Simulation summary

When Cd4Ge2O7(O3) in Imm2 (temperature: 300) is calculated with HSE06, the lattice thermal conductivity along c at 300 K by the Boltzmann equation in HSE06 is 2.79 W/(m K).
When silver metagermanate (Ag2GeO3) in P212121 is calculated with HSE06, the net magnetic moment is 0.0 μB/atom.
We ran Meep, on r2SCAN on MgRh2Sn in Fm-3m and found that its wire-grid extinction ratio at 248 nm is 27.9 dB and its wire-grid transmittance at 248 nm is 45 %.
We ran G₀W₀@r2SCAN on Fe5AlSi4 in P4/mmm and found that its lifetime of electrons at 2 eV by G0W0 is 8.5 fs, its inelastic mean free path of electrons at 2 eV by G0W0 is 4.2 nm, its inelastic mean free path of electrons at 5 eV by G0W0 is 1.8 nm, its lifetime of holes at 2 eV by G0W0 is 5.9 fs and its inelastic mean free path of holes at 2 eV by G0W0 is 0.9 nm.
We ran r2SCAN on lithium beryllium silicate (Li2BeSiO4) in C2221 and found that its calculated band gap is 6.6 eV.
We ran r2SCAN on CuMg2CoN2 in Pmmm and found that its density is 4.48 g/cm³, its energy above competing phases is 188 meV/atom, its cohesive energy is 3.93 eV/atom and its states at Fermi level is 0.06 per eV per atom.
When the (1 3 0) surface of scandium metaphosphate (ScP3O9) in Cc is calculated with r2SCAN (remark: may be polar), the surface energy is 1.2 J/m2.
When A-site-ordered perovskite LaMn3Cr4O12 is calculated with r2SCAN, the shear modulus is 113 GPa and the Young's modulus is 289 GPa.
When AgCdGaTe3 in Cm is calculated with r2SCAN, the net magnetic moment is 0.0 μB/atom.
When CaSn2O3 in Pnma is calculated with HSE06+D3, the formation energy is -1.9 eV/atom.
When K3DyNb2O8 in P-3m1 is calculated with r2SCAN, the density is 4.03 g/cm³ and the energy above competing phases is 25 meV/atom.
When Fe13Ge2 in C2/m is calculated with r2SCAN, the largest atomic moment is 2.78 μB, the magnetisation is 2.18 T, the size of the spin polarisation at Fermi level is 27 % and the lead of parallel spins over the best other order is 75 meV per magnetic atom.
We ran r2SCAN+rVV10 on KTlSiSe3 in C2/m and found that its bulk modulus is 20 GPa.
When Hf2AlC MAX phase in P63/mmc is calculated with r2SCAN, the shear modulus is 114 GPa and the Young's modulus is 272 GPa.
When Sr2CuGa3 in Fmmm is calculated with r2SCAN, the net magnetic moment is 0.0 μB/atom.
When InSn3Bi in P21/m is calculated with r2SCAN+rVV10, for the best-conducting or the mean polarisation, the energy of the lowest plasmon for the best-conducting or the mean polarisation is 13.19 eV.
We ran r2SCAN on the (2 1 1) surface of cubic perovskite barium stannate and found that its surface energy is 1.4 J/m2.
When Fe2Ir in Cmcm (spin polarization neglected) is calculated with r2SCAN, the density is 14.67 g/cm³, the cohesive energy is 5.06 eV/atom and the states at Fermi level is 1.168 per eV per atom.
We ran r2SCAN on NaAs in P21/c and found that its formation energy is -0.5 eV/atom. Experimentally, NaAs (P212121) has a formation enthalpy of -96.2 kJ/mol (single crystal, 298.15 K).
We ran HSE06 on Mg4Ti3O10 in Pbca and found that its calculated band gap is 4.2 eV.
When SrZn2O3 in Pmn21 (temperature: 300) is calculated with r2SCAN, the lattice thermal conductivity along c at 300 K by the Boltzmann equation in r2SCAN is 5.63 W/(m K).
When the (30-31) surface of TbPt2Cu3 in P6/mmm is calculated with r2SCAN, the work function is 4.0 eV.
We ran PBEsol, harmonic on Sc2Au in Pnma (element: Au) and found that its root-mean-square displacement of Au along one axis at 298 K by PBEsol is 0.093 Å.
We ran r2SCAN on Y2Ga3 in I4/mmm and found that its density is 5.98 g/cm³, its energy above competing phases is 284 meV/atom, its cohesive energy is 3.84 eV/atom and its states at Fermi level is 0.46 per eV per atom.
When ε-Ag3Sn is calculated with G₀W₀@r2SCAN, the lifetime of electrons at 2 eV by G0W0 is 16.2 fs, the inelastic mean free path of electrons at 2 eV by G0W0 is 15.5 nm, the inelastic mean free path of electrons at 5 eV by G0W0 is 3.5 nm, the lifetime of holes at 2 eV by G0W0 is 13.7 fs and the inelastic mean free path of holes at 2 eV by G0W0 is 12.3 nm.
We ran r2SCAN on the (10-11) surface of BaSr2Au2 in R-3 and found that its surface energy is 0.4 J/m2.
When HfGe in Pnma is calculated with r2SCAN, the volume is 18 Å³/atom.
When the (101) surface of chalcopyrite InGaP2 in I-42d is calculated with r2SCAN, the surface energy is 1.0 J/m2.
When Ag2GaAlO4 in P-3m1 is calculated with r2SCAN, the density is 6.80 g/cm³, the energy above competing phases is 8 meV/atom and the cohesive energy is 4.74 eV/atom.
When La3Zn3Ga2 in Cmcm is calculated with r2SCAN, for the best-conducting or the mean polarisation (remark: above a zero of ε1 at 0.31 eV that is too damped to count), the energy of the lowest plasmon for the best-conducting or the mean polarisation is 12.52 eV.
We ran HSE06, on the structure from r2SCANh, of the electrons alone, at long wavelengths on mullite-type Bi2Ga4O9 and found that its refractive index in HSE06 is 2.014 and its birefringence in HSE06 is 0.060. Experiment gives Bi2Ga4O9 (Pbam) a refractive index of 2.089 (at 580 nm, least principal value, prism method).
We ran r2SCAN+U on K3Ni2O4 in Cmcm and found that its shear modulus is 21 GPa and its Young's modulus is 54 GPa.